Computed values

## MgZn2Ga3 (Cmmm, orthorhombic)
OFR2 results
formation energy from the elements: 0.01 eV atom⁻¹

## A15 Nb3Si (Pm-3n, cubic)
HSE12s results
average volume per atom: 16.4 Å^3/atom
measured: Nb3Si (Pm-3m): volume = 18.79 Å³/atom (diffraction)

## HfPtPdCu (I-4m2, tetragonal), +2.4% equibiaxial strain in (001)
optB88-vdW results
lowest ω_opt(Γ) (< 0 if imaginary): 112.2 cm^-1

## wurtzite AlAs (P63mc, hexagonal)
LDA results
calculated band gap: 1.61 eV
measured: AlAs (F-43m): band gap = 2.16 eV (approximate)

## Sc2Se3 (Fddd, orthorhombic)
PET-MAD-S 1.6 (machine-learned potential) results
average volume per atom: 24.2 Å^3/atom

## SrAlSi2 (P-3m1)
r2SCAN results
average volume per atom: 22.9 Å^3/atom

## Mg9InAl2 (P4/mmm, tetragonal)
r2SCAN+rVV10 results
electronic DOS in a window of about ±0.4 eV centered on the Fermi energy: 0.389 states/eV per atom

## KInP2S6 (Imm2, orthorhombic)
MS2 results
remark: doubtful: it includes the strain energy of another functional's geometry
formation energy from the elements: -0.50 eV atom⁻¹

## YZn2Ga2 (Fmmm, orthorhombic)
LDA results
average volume per atom: 17.0 Å^3/atom

## HgZn4Te5 (R3m, rhombohedral), 2 GPa
HSE06 results
lowest ω_opt(Γ) (< 0 if imaginary): 21.74 cm^-1

## B1 VC
PET-OMat-S (machine-learned potential) results
remark: without LO-TO splitting
highest Γ-point phonon frequency: 562 cm^-1

## CuAgCdGeTe4 (I-4, tetragonal)
HISS results
electron effective mass: 0.10 m₀

## CsRbSrTe2O8 (R3m, rhombohedral)
LDA results
remark: doubtful: it includes the strain energy of another functional's geometry
formation energy from the elements: -1.80 eV atom⁻¹

## NaLa2InTe4 (P2/m)
GW (G0W0 from PBE) results
calculated band gap: 0.95 eV

## AuI (P-3m1, trigonal)
r2SCAN+D3(BJ) results
average volume per atom: 30.7 Å^3/atom
measured: AuI (P42/ncm): volume = 32.48 Å³/atom (diffraction)

## Cs4IF3 (Pm-3m)
GW (G0W0 from r2SCAN) results
calculated band gap: 6.83 eV